We ran RPBE on AuAg2In (space group P3m1) and found that its volume is 20.3 Å^3/atom.

Measurements on unstrained ZnSe (F-43m) find a band gap of 2.7 eV (bulk). When zinc-blende ZnSe (ε_biax = -1% in the (001) plane) is calculated with r²SCAN, the computed electronic band gap is 1.88 eV.

When wurtzite SiGe is calculated with MACE-MPA-0 (machine-learned potential), the E_form is 0.03 eV/atom.

We ran PBE+D3 on nitratine (sodium nitrate) (space group R-3c, #167) and found that its average electron effective mass is 2.50 mₑ.

Experimentally, BP (F-43m) has a smallest direct gap of 4.25 eV (film, photo- and electroreflectance). We ran GFN1-xTB (tight binding) on wurtzite boron phosphide (at a pressure of 16 GPa) and found that its computed minimum vertical band gap is 2.574 eV.

When AlB3N4 (space group P-4m2) (-1.5% biaxial strain in the (100) plane) is calculated with PBE+D3(BJ), the volume is 6.7 Å^3/atom.

We ran optB88-vdW on Li2AuGa (space group F-43m, #216) and found that its DOS near E_F (about ±0.2 eV) is 0.305 states/eV per atom and its mean magnitude of the group velocity on the Fermi surface is 10.09 10⁵ m/s.

We ran GGA-PBEsol on thallium bismuth telluride (space group R-3m, #166) and found that its G_H is 20.95 GPa, its E_Hill is 52.40 GPa, its C11 is 68.61 GPa, its C12 is 17.00 GPa and its C13 is 26.03 GPa.

When NaLi2Bi (space group Fm-3m, #225) is calculated with GGA-PBEsol, the volumetric mass density is 4.923 g cm⁻³, the average nearest-neighbor distance ⟨d_NN⟩ is 2.997 angstrom, the unit-cell parameter a is 6.922 angstrom and the average of the 8 shortest interatomic distances from the Bi site is 2.997 angstrom.

In experiments on unstrained SnS2 (CdI2 type (C6), P-3m1), the smallest direct gap is 2.88 eV (direct transition, optical absorption). When 2H-tin disulfide (ε_biax = -0.5% in the (0001) plane) is calculated with PBE+D3, the computed minimum vertical band gap is 1.871 eV.

Measurements on ZrNCl (R-3m) at ambient pressure find a highest zone-centre phonon of 605 cm⁻¹ (Raman scattering). We ran PBE+D3(BJ) on ZrNCl (space group R-3m) (at 6 GPa) (remark: without LO-TO splitting) and found that its highest-frequency Γ mode without LO–TO splitting is 627 cm-1.

When silicon-II is calculated with LAK, the DOS near E_F (about ±0.4 eV) is 0.353 states/eV per atom.

We ran GGA-PBEsol on shandite Ni3Sn2S2 (at a pressure of 7.5 GPa) and found that its (V − V_0)/V_0 is -6.852 %.

In the lab, KF (Fm-3m) shows a band gap of 11.0 eV (rock-salt, approximate). When B1 potassium fluoride is calculated with HSE, the computed minimum vertical band gap is 8.360 eV.

We ran GGA-PBEsol on In2AlP3 (space group I-4m2, #119) (remark: without LO-TO splitting) and found that its highest-frequency Γ mode without LO–TO splitting is 406 cm-1.

When H-phase Ti2AlC is calculated with SevenNet-l3i5 (machine-learned potential), the volume is 14.0 Å^3/atom.

As measured, Li2CuSn (F-43m) has a volume of 15.49 Å³/atom (diffraction). We ran PET-OMat-S (machine-learned potential) on Li2CuSn (space group F-43m, #216) and found that its volume is 15.6 Å^3/atom.

When CdIn2 (space group Fm-3m, #225) is calculated with r²SCAN (remark: without LO-TO splitting), the highest-frequency Γ mode without LO–TO splitting is 117 cm-1.

Experimentally, CaF2 (Fm-3m) has a Poisson's ratio of 0.29 (cubic, polycrystal, 293 K), a longitudinal speed of sound of 6.674 km/s (fluorite, 295.5 K, Hill average of single-crystal constants, pulse ultrasonic), a transverse speed of sound of 3760 m/s, or 3.76 km/s and a Debye temperature of 479 K (fluorite, calorimetric). When α-calcium fluoride is calculated with GGA-PBEsol, the ν_VRH is 0.292, the longitudinal sound speed in the polycrystalline material is 6.652 km s⁻¹, the isotropic aggregate V_S is 3.603 km s⁻¹ and the Debye temperature from elastic constants is 505.0 K.

When cubic SrF2 (space group Fm-3m) (-1.2% biaxial strain in the (001) plane) is calculated with PET-OMat-S (machine-learned potential), the energy difference ΔE with respect to the unstrained lattice is 1.935 meV/atom and the average in-plane normal stress (+ tensile, − compressive) is -1.556 GPa.

When Ag (P63/mmc) is measured, the volume is 17.81 Å³/atom (diffraction). When hcp Ag (space group P63/mmc) is calculated with DFT-LDA, the volume is 16.0 Å^3/atom.

We ran GGA-PBEsol on AlZrCN (space group R3m, #160) and found that its C33 is 448.5 GPa, its C44 is 75.33 GPa, its ν_VRH is 0.302, its longitudinal sound speed in the polycrystalline material is 8.083 km s⁻¹, its isotropic aggregate V_S is 4.303 km s⁻¹ and its Debye temperature from elastic constants is 646.9 K.

We ran r²SCAN on TiSiC2 (space group R3m, #160) (ε_biax = +1.5% in the (0001) plane) and found that its computed minimum vertical band gap is 1.708 eV.

Experimentally, CdF2 (Fm-3m) has an electron mass of 0.4 m_e. When fluorite cadmium fluoride (space group Fm-3m, #225) is calculated with DFT-LDA, the average electron effective mass is 0.37 mₑ.

When TiAlN2 (space group I-42d, #122) is calculated with r²SCAN, the computed electronic band gap is 0.00 eV.

When W2AgPt (space group Pmm2) (on the lattice of W2IrPt) is calculated with r²SCAN, the computed electronic band gap is 0.00 eV.

We ran GGA-PBEsol on cubic antiperovskite potassium auride oxide (ε_biax = -1% in the (001) plane) and found that its G_H is 13.14 GPa, its E_Hill is 33.06 GPa, its energy difference ΔE with respect to the unstrained lattice is 0.994 meV/atom, its average in-plane normal stress (+ tensile, − compressive) is -0.552 GPa and its ν_VRH is 0.259.

When unstrained C (diamond, Fd-3m) is measured, the smallest direct gap is 7.3 eV. When cubic diamond (carbon) (uniaxially strained by +0.8% along [001]) is calculated with PBE0, the computed minimum vertical band gap is 7.651 eV.

We ran DFT-LDA on HfZrNi4Si4 (space group Cmmm, #65) and found that its E_form is -0.88 eV/atom.

We ran PET-OMAD-S (machine-learned potential) on K2PdBr4 (space group P4/mmm) and found that its C44 is 5.95 GPa, its ν_VRH is 0.253, its longitudinal sound speed in the polycrystalline material is 2.404 km s⁻¹, its isotropic aggregate V_S is 1.381 km s⁻¹ and its Debye temperature from elastic constants is 142.3 K.

When NiRhAl (space group P3m1, #156) is calculated with r²SCAN, the room-temperature resistivity is 9.6 uOhm cm.

When NaZnN (space group F-43m) is calculated with GGA-PBEsol, the E_form is 0.22 eV/atom.